Q: What does DFT (r2SCAN) give for rhombohedral ordered Mg0.8Hg0.2S0.2Te0.8 (No. 160)?
A: The min. optical phonon freq. at Γ (imag. as negative) is 19.54 cm^-1.

Task: estimate the HSE12+SOC result for hexagonal Zn2C (No. 194).
Answer: density of states N(E) averaged over approximately E_F ± 0.2 eV 0.250 states/eV per atom

Q: What does HISS give for cubic AgTeF6 (No. 225) (+2.4% biaxial strain in the (111) plane, other dimensions held) (remark: without LO-TO splitting)?
A: The highest Γ-point phonon frequency is 533 cm^-1.

In the lab, ZnSe (F-43m) shows a volume of 22.55 Å³/atom (diffraction).
Task: estimate the LAK result for tetragonal zinc monoselenide (No. 136).
Answer: cell volume per atom 25.0 A^3/atom

Q: What does DFT (r2SCAN) give for orthorhombic ordered Si0.125Ge0.875 (No. 25)?
A: The ΔH_f is 0.00 eV per atom.

Q: What does hybrid DFT (HSE06) give for RuNiGaSi (Pmmm)?
A: The calculated bandgap energy is 0.00 eV.

Task: estimate the r2SCAN+D3(BJ)-ATM result for orthorhombic Rb2PdTeSe (No. 44).
Answer: cell volume per atom 31.9 A^3/atom

Task: estimate the optPBE-vdW result for rhombohedral GeSb2Se2Te2 (No. 166) (+2% biaxial strain in the (10-10) plane).
Answer: cell volume per atom 29.2 A^3/atom